Simulation summary

At the r²SCAN level, SnTh3C (Cmcm, orthorhombic) shows a ρλ product along the least favorable axis of 38.7 ×10⁻¹⁶ Ω m². At the r2SCAN+rVV10 level, ScCsBr4 (C2/c, monoclinic) shows a heat of formation of -1.98 eV/atom. According to r²SCAN, Sr4CaSi3 (I4/mcm) has a C11 of 69.2 GPa, a C12 of 22.1 GPa, a C13 of 22.2 GPa, a C33 of 55.5 GPa, a C44 of 26.3 GPa and a C66 of 38.3 GPa. According to r²SCAN, Au4PdTi (P2_1/m, monoclinic) has a magnitude of ms(Ti) with SOC of 0.58 μ_B. According to r²SCAN, Hf4InAlC2 (P-6m2) has an ε″ (interband, 3 eV) of 14 and an ε″ (interband, 5 eV) of 9.2. At the r²SCAN level, D03 GaFe3 shows a partial DOS of Fe 3d states at EF per eV and Fe atom of 1.37, a partial DOS of Ga 4s states at EF per eV and Ga atom of 0.047 and a partial DOS of Ga 4p states at EF per eV and Ga atom of 0.29. According to r2SCAN+rVV10, CuPt-ordered In2AsP (R3m) has a C11 of 114 GPa, a C12 of 44.3 GPa, a C13 of 37.2 GPa, a C33 of 121 GPa, a C44 of 27.2 GPa and a C14 of -10.3 GPa. At the r2SCAN+rVV10 level, C13H14MnNO3 (C2, monoclinic) shows a first-neighbor distance r(H–C) of 1.08 Å, a first-neighbor distance r(C–O) of 1.16 Å, a first-neighbor distance r(N–C) of 1.36 Å, a nearest-neighbour spacing d(C–C) of 1.40 Å and a first-neighbor distance r(Mn–C) of 1.75 Å. At the r2SCAN+rVV10 level, MnAuTe4 (P2/m) shows a magnetic moment of 0.67 μB/atom. According to HSE, Ru3Ba6O14 (P3, trigonal) has an effective mass of electrons of 24.00 m0. At the r²SCAN level, RuFeZr2 (P4/mmm, tetragonal) shows an EFG Vzz (Zr) of 0.36 ×10²¹ V/m², a η of the EFG at Zr of 0.00, a Zr NQCC (absolute value) of 1.53 MHz, a highest ν_NQR(Zr) of 0.458 MHz, an EFG Vzz (Fe) of 0.44 ×10²¹ V/m² and a η of the EFG at Fe of 0.00. According to HSE, La2LiCsSe4 (Cmcm, orthorhombic) has a calculated energy band gap of 2.43 eV. At the r²SCAN level, LaRhGeF (P4/nmm) shows a ⟨V_Bader⟩(La) of 20.3 Å³, a ⟨V_Bader⟩(Rh) of 18.6 Å³, a ⟨V_Bader⟩(Ge) of 20.4 Å³ and a ⟨V_Bader⟩(F) of 13.1 Å³. According to r²SCAN, Ir4Zr2MgY (R-3m, rhombohedral) has a magnitude of ms(Ir) with SOC of 0.22 μ_B and a total ms (with SOC) of 0.71 μB per formula unit. At the r²SCAN level, GaRu4Hf3 (Pmmm, orthorhombic) shows a heat of formation of -0.76 eV/atom. According to r2SCAN+U, Fe2Rb8O7 (P2_1/c, monoclinic) has a C46 of -2.6 GPa. At the r²SCAN level, CsNH2SO3 (Pnma, orthorhombic) shows an E(VB) − E(VB−1) of 0.00 eV. At the r²SCAN level, Pd2Au5Ga (Pbam) shows a V/N of 16.6 Å³ per atom. At the r²SCAN level, Co8Pt (I4/mmm) shows a C11 of 362 GPa, a C12 of 67.9 GPa, a C13 of 167 GPa, a C33 of 288 GPa, a C44 of 149 GPa and a C66 of 60.6 GPa. According to r2SCAN+rVV10, r-BN (R3m, rhombohedral) has an EFG Vzz (B) of 2.93 ×10²¹ V/m², a η of the EFG at B of 0.00, a B NQCC (absolute value) of 2.87 MHz, a highest ν_NQR(B) of 1.44 MHz, an EFG Vzz (N) of -0.22 ×10²¹ V/m² and a η of the EFG at N of 0.00. Measurements on BN (P63/mmc) find a quadrupole coupling of 2.922 MHz (for B, for ¹¹B, at room temperature, by nuclear quadrupole resonance, on a flake about 30 nm thick). According to r²SCAN, Pt4Ca3Ba2 (P2_1/c, monoclinic) has a plasma frequency ωp of 1.94 eV, a √⟨v_F²⟩ of 3.21 ×10⁵ m/s, an electrical resistivity times electron MFP of 45.8 ×10⁻¹⁶ Ω m², a lowest plasma frequency ωp of 1.79 eV, a largest principal value of ωp of 2.16 eV and a product of bulk resistivity and mean free path (ρ0λ) along the optimal axis of 37.8 ×10⁻¹⁶ Ω m². According to r²SCAN, PuPtCd2O6 (C2/m, monoclinic) has an electron DOS effective mass of 21 m0, an electron effective density of states (Nc) at room temperature of 2.4e+21 cm⁻³, an energy separation to the next conduction band of the same spin of 0.11 eV, an effective mass of holes of 2.6 m0, a mdh* of 6.4 m0 and an effective DOS Nv (T = 300 K) of 4e+20 cm⁻³. At the r²SCAN level, tin-119 Mössbauer spectra of SnZrMg14 (P-6m2, hexagonal) shows an isomeric shift of Sn referred to CaSnO3 or SnO2 of 2.17 mm/s, a quadrupole splitting ΔEQ of Sn of 0.26 mm/s, an EFG Vzz (Sn) of -3.15 ×10²¹ V/m² and a η of the EFG at Sn of 0.00. At the r2SCAN shifted to the HSE06 gap level, AlPaVO6 (P312) shows a long-wavelength index of refraction of 2.15, a high-frequency dielectric constant ε∞ of 4.60, a refractive index at 589 nm of 2.22, a long-wavelength Δn of 0.042, a birefringence at 589 nm of 0.046 and an Abbe number Vd of 16.